DFT results

InAsTe3 (No. 11) by r2SCAN => crystallographic density Dx 6.08 g/cm3, energy relative to the most stable decomposition products 39 meV per atom, cohesive energy of the solid 2.60 eV per atom
MgNiSi2(11-2) surface (No. 11) by BEEF-vdW, on RPBE's structures => BEEF-vdW hydrogen adsorption energy E_ads -0.38 eV
LiAuI4 (No. 14) by r²SCAN+D4 => magnetic moment per atom 0.00 μB per atom
GaSnO(BO3) (No. 62) by HSE06 => computed bandgap energy 3.96 eV
MnP-type NiGe by phonons alone in r²SCAN, at 300 K => electron MFP at 300 K from r²SCAN 12.9 nm
Ti3Al5 (No. 65) by r2SCAN => crystallographic density Dx 3.64 g/cm3, energy relative to the most stable decomposition products 38 meV per atom, cohesive energy of the solid 4.43 eV per atom, total density of states (TDOS) at EF 0.53 per eV per atom
Nb3B2(111) surface (No. 127) by r2SCAN => workfunction 4.35 eV [experimental value: Nb3B2 (P4/mbm): work function 3.37 eV (298 K)]
AgCu7In8S16 (No. 82) by r²SCANh => magnetic moment per atom 0.00 μB per atom
Ba2CdTe3 (No. 62), gap: HSE06, wavelength: 589, thickness: 500 by r²SCAN+rVV10 with independent particles and HSE06's gap, at 589 nm => refractive index at 589 nm (for photon energies below the direct gap) 2.83, birefringence Δn at 589 nm for a photon energy below the direct gap 0.009
LuY2O2Se2Br (No. 107) by r2SCAN => cell volume per atom 21.2 Å3/atom
Al3BN4 (P1), no spin by r2SCAN => enthalpy of formation -1.36 eV per atom
TlSb (F-43m) by r²SCAN+rVV10 => cell volume per atom 36.8 Å3/atom [experimental value: TlSb (Pm-3m): volume 28.76 Å³/atom (diffraction)]
W23RuRh48 (No. 6) by r2SCAN => crystallographic density Dx 15.00 g/cm3, energy relative to the most stable decomposition products 11 meV per atom, cohesive energy of the solid 6.51 eV per atom, total density of states (TDOS) at EF 0.56 per eV per atom
Zn35NbO36 (No. 8) by r2SCAN => crystallographic density Dx 5.69 g/cm3, energy relative to the most stable decomposition products 41 meV per atom, cohesive energy of the solid 3.85 eV per atom, total density of states (TDOS) at EF 0.05 per eV per atom
BiGa32Al15O72 (No. 143), gap: HSE06 by the Bethe-Salpeter equation (on r²SCAN's bands) => Eb^BSE (lowest singlet exciton) 0.353 eV, E(S1) − E(T1) 46.3 meV
Ti3BiTe (No. 129) by r2SCAN => bulk modulus B 37 GPa
Sr24BiSb7(BO3)8 (No. 164) by DD-r²SCANH with spin-orbit coupling => computed bandgap energy 3.18 eV
Ca3Mo2O7(100) surface (No. 36) by r2SCAN => ionization potential 2.06 eV
MgZn2O3 (No. 71), ion: Cu, by: interstitial, directions: 1 by r²SCAN (on a learned potential's structures, which DFT didn't relax again where its forces were small, with any size correction from that potential's own relaxations) => diffusion barrier of interstitial copper along the most favourable path 0.282 eV
FeSi-type TcSi(111) surface by r2SCAN => γ_surf 2.47 J/m2
beta-Sr2GeN2 by r2SCAN => elongation of the equilibrium crystal habit 1.08, flatness of the Wulff polyhedron 1.31, percentage area of the main crystallographic form in the equilibrium habit 39 %, area-weighted mean surface energy from the Wulff construction 0.60 J/m2, formation energy of a 5-nanometer particle -0.707 eV per atom, Wulff crystal sphericity 0.80
Ni2AuSn4 (No. 166) by r2SCAN => bulk modulus B 101 GPa
La2ZnO4 (No. 64) by NEVPT2 => E(³T_2) of Ni²⁺ 1.272 eV, Ni²⁺ ³A_2 → ³T_1(F) transition energy 2.21 eV, ligand-field excitation energy to the ³T_1(P) state of nickel(II) 3.80 eV
Mg3InV16O36 (No. 79) by r²SCAN+U => crystallographic density Dx 4.04 g/cm3, energy relative to the most stable decomposition products 70 meV per atom
TaGe2(11-21) surface (No. 180) by r2SCAN => workfunction 4.37 eV
Mg2Al2Po5 (No. 5) by r2SCAN => computed bandgap energy 1.40 eV
NaPt3B (No. 191) by PBEsol => enthalpy of formation -0.42 eV per atom
La2SnTe (C2/c), (001) surface by r2SCAN => γ_surf 0.55 J/m2
RbNaTe5 (No. 8) by r²SCAN+rVV10 => elastic shear modulus 7 GPa, E-modulus 18 GPa
SrFe2O6 (No. 162) by r2SCAN => enthalpy of formation -1.78 eV per atom
Lu15Bi16TaO48 (No. 146) by HSE06 => computed bandgap energy 0.00 eV
Ba3Si6O9N4 (No. 143) by r2SCAN => elastic shear modulus 57 GPa, E-modulus 143 GPa